IrCo [R-3m], -0.5% isotropic strain within the (0001) plane by DFT-PBEsol => calculated energy band gap 0.0 eV
L12 Ni<sub>3</sub>Fe [Pm-3m] by DFT (r2SCAN) (remark: doubtful) => average electron speed at the Fermi level 3.982 10⁵ m/s
NbWAl<sub>6</sub> [Cmmm] by DFT-PBEsol => ΔH<sub>f</sub> -0.3 eV per atom
As<sub>2</sub>OTe<sub>2</sub> [P4/nmm], at p = 4 GPa by PBE+D3(BJ) => lattice parameter along the a axis 3.823 Å, lattice constant c 14.13 Å, volumetric mass density 6.771 g cm⁻³, average nearest-neighbor distance 2.462 Å, minimum first-shell distance around O 2.196 Å, distance from O to its farthest first-shell neighbor 2.196 Å
CoNiGeSi [Pmm2] by DFT-PBE => average volume per atom 12 Å3/atom
Ba<sub>2</sub>NF [P-3m1] by DFT-PBEsol => hole conductivity effective mass (directional harmonic mean) 1.949 m0
TaNbRu<sub>2</sub>Co<sub>2</sub> [Imm2], -1% uniaxial deformation along [010] by DFT (r2SCAN) => average volume per atom 14 Å3/atom
LiSnBi [F-43m] by PET-OMat-S (machine-learned potential) => lowest zone-center optical phonon frequency (negative if imaginary) 90.67 cm⁻¹
BN [P-6m2], -1% biaxial strain in the (0001) plane by hybrid DFT (HSE06) => calculated energy band gap 5.8 eV [experiment: unstrained BN (P-6m2): optical gap = 6.04 eV (deep-UV cryogenic micro-photoluminescence of the exciton)]
rutile TiO2 [P42/mnm] by hybrid DFT (HSE06) => calculated E<sub>g</sub>^dir 3.436 eV [experiment: smallest direct gap = 3.2 eV (rutile)]
In<sub>4</sub>P<sub>3</sub>As [Pm] by PET-MAD-S 1.6+D3(BJ) (machine-learned potential) => average volume per atom 26 Å3/atom
HgMg<sub>3</sub>S<sub>2</sub>Se<sub>2</sub> [Cmm2] by DFT-PBEsol => volumetric mass density 4.126 g cm⁻³, average nearest-neighbor distance 2.497 Å, lattice parameter along the a axis 8.258 Å, b-axis lattice constant 8.274 Å, lattice constant c 5.838 Å, average distance from the Hg site to its 4 nearest neighbors 2.608 Å
VP [Fm-3m] by PET-MAD-S 1.6 (machine-learned potential) => ΔH<sub>f</sub> -0.6 eV per atom [experiment: VP (P63/mmc): formation enthalpy = -1.322 eV/atom (298 K, relative to red phosphorus)]
AlIn3O6 [Cm] by DFT-PBE (remark: doubtful: it includes the strain energy of another functional's geometry) => ΔH<sub>f</sub> -1.8 eV per atom
GeSiAs2Cl2 [C2], +0.75% biaxial strain in the (001) plane by PBE+D3(BJ) => ΔE vs. the undeformed cell 0.185 meV atom⁻¹, average in-plane stress (tensile positive) 0.153 GPa
TiW [Pm-3m], +1% isotropic strain within the (001) plane by DFT-PBEsol => average volume per atom 16 Å3/atom
monoclinic NaOH, -3% uniaxial deformation along [100] by r2SCAN+D3(BJ) => calculated E<sub>g</sub>^dir 3.518 eV
Ag<sub>2</sub>In<sub>2</sub>SeTe<sub>3</sub> [Amm2] by DFT-PBEsol => ΔH<sub>f</sub> -0.2 eV per atom
Si<sub>5</sub>C<sub>4</sub>Ge [Cm] by DFT (LDA) => average volume per atom 12 Å3/atom
Hf<sub>2</sub>Zr<sub>3</sub>S<sub>10</sub>, freestanding sheet, biaxial strain ε<sub>∥</sub> = +2.4% by DFT (r2SCAN) => lowest zone-center optical phonon frequency (negative if imaginary) 30.54 cm⁻¹
hcp Y [P6<sub>3</sub>/mmc] by DFT-PBEsol => DOS near E<sub>F</sub> (about ±0.2 eV) 1.943 states/eV per atom, average electron speed at the Fermi level 2.782 10⁵ m/s, intraband plasma frequency ω<sub>p</sub> (isotropic average) 4.196 eV, unscreened plasma energy in the basal plane 3.534 eV, c-axis Drude plasma frequency 5.275 eV, orientationally averaged ρλ figure of merit 9.812 10⁻¹⁶ Ω m²
NaAlH4 [I41/a], -1.5% biaxial strain in the (001) plane by PET-OMAD-S (machine-learned potential) => ΔE vs. the undeformed cell 0.807 meV atom⁻¹, average in-plane stress (tensile positive) -0.809 GPa
CuZnPb<sub>2</sub>O<sub>6</sub> [R3] by MACE-MPA-0 (machine-learned potential) => G<sub>H</sub> 32.33 GPa, Young's modulus (Voigt–Reuss–Hill average) 89.20 GPa, elastic stiffness constant C<sub>11</sub> 211.7 GPa, elastic stiffness constant C<sub>12</sub> 133.3 GPa, elastic stiffness constant C<sub>13</sub> 83.43 GPa, elastic stiffness constant C<sub>33</sub> 138.7 GPa
Pb<sub>2</sub>NbSnO<sub>6</sub> [P4/mmm] by DFT (r2SCAN) => average volume per atom 14 Å3/atom